Calculated properties

- Nb4NiSi (space group P4/mcc): r2SCAN formation energy per atom -0.4 eV/atom
- CaSnTl2 (space group P4/mmm): r2SCAN width of the photon-energy range with indefinite permittivity 0.00 eV, C* value in CIELAB colour space 1, perceptual lightness L* 91, a* value 0.00, CIELAB yellow-blue coordinate b* 1, lowest of the three principal plasma energies 7.11 eV
- Au3BiCa2 (space group Pmm2): r2SCAN volume per atom 24 Å³/atom
- AuCaIn2 (space group Cmcm): r2SCAN volume per atom 24 Å³/atom; vs observed: volume = 23.29 Å³/atom (diffraction)
- lutetium iodide (LuI3) (space group R-3): a calculation of effective masses (r²SCAN on HSE06+D3's structure, without spin-orbit coupling) direction-averaged hole mass 0.85 m0, DOS effective mass of electrons mde 6.21 m0, lightest principal electron mass 0.73 m0, splitting between the lowest and next conduction bands at the conduction band minimum 0.43 eV, hole density-of-states effective mass 1.19 m0, mh* along the lightest direction 0.40 m0
- half-Heusler BiLuPd: r2SCAN mean absorption cross section per unit volume of a small sphere in water at wavelengths from 400 to 700 nm 9.2 μm² per μm³
- Li3NbO4 (space group C2): r2SCAN formation energy per atom -2.6 eV/atom
- C4In2K (space group P6/mmm): r²SCAN+rVV10, for the best-conducting or the mean polarisation (remark: above a zero of ε1 at 0.98 eV that is too damped to count) lowest plasmon energy (best-conducting or mean polarization) 7.80 eV